Simulation summary

[r2SCAN+rVV10] ZrTiSe3Te (Cm), -1% biaxial strain in the (100) plane: length of lattice vector a = 14.17 angstrom, b-axis lattice constant = 3.692 angstrom, unit-cell edge length c = 6.404 angstrom, crystal density = 5.568 g/cm³, mean nearest-neighbour distance = 2.618 angstrom, smallest first-neighbour distance of selenium = 2.553 angstrom
[r2SCAN+rVV10] alpha-CO: bulk elastic modulus = 5 GPa [experimental value: CO (P63/mmc): bulk modulus = 1.338 GPa (single crystal, 67.6 K, adiabatic)]
[GGA-PBEsol] FeNbNi (Pma2): V/N = 12.5 Å³/atom
[r²SCAN] ordered Rb0.5K0.5AgCl3 (P-1), at 8 GPa (remark: doubtful: two programs disagree under PBEsol): R at 589 nm = 10.56 %
[GGA-PBEsol] Nb2CN (P-3m1), +1.5% biaxial strain in the (10-10) plane: V/N = 10.9 Å³/atom
[vdW-DF-C09] Cu8W (I4/mmm): electronic density of states near the Fermi level (within about 0.2 eV) = 0.554 states/eV per atom
[r²SCAN] Ni5GaAs (P4/mmm): electronic density of states near the Fermi level (within about 0.2 eV) = 0.205 states/eV per atom
[GGA-PBEsol] Re8V (I4/mmm): crystal density = 19.67 g/cm³, mean nearest-neighbour distance = 2.632 angstrom, length of lattice vector a = 9.246 angstrom, unit-cell edge length c = 3.043 angstrom, mean bond length between the Re site and its 8 nearest neighbours = 2.664 angstrom
[GGA-PBEsol] CoMn2Pd3 (Cmmm), at the lattice parameters of Mn2CoNi3: computed band gap = 0.00 eV
[GGA-PBEsol] ordered Mg0.25Hg0.75S (R3m): V/N = 24.7 Å³/atom
[HSE] ordered Sc0.25In0.25Al0.5N (Cmmm), at 3 GPa: computed min. direct gap = 3.799 eV
[HSE] CsO4PRb2 (I-42m): CBM effective mass = 0.46 m_0
[GW (G₀W₀@PBEsol)] SrSnO3 (Imma): computed band gap = 3.43 eV [experimental value: SrSnO3 (Pnma): optical gap = 4.1 eV (roughly, an indirect gap, at an unstated temperature)]
[GGA-PBEsol] NbTiN (P4/nmm): electronic density of states near the Fermi level (within about 0.2 eV) = 0.403 states/eV per atom, GH = 96.76 GPa, E_Hill = 252.2 GPa, single-crystal elastic constant C11 = 385.8 GPa, single-crystal elastic constant C12 = 188.0 GPa, single-crystal elastic constant C13 = 139.9 GPa
[vdW-DF3-opt2] Ba3Bi4Cu2Mg2 (P-3m1): ΔHf = -0.62 eV atom⁻¹
[rVV10] C7H6N4S (P-1), at 0.5 GPa (remark: without LO-TO splitting): highest phonon wavenumber at q = 0 (without LO–TO splitting) = 3059 cm^-1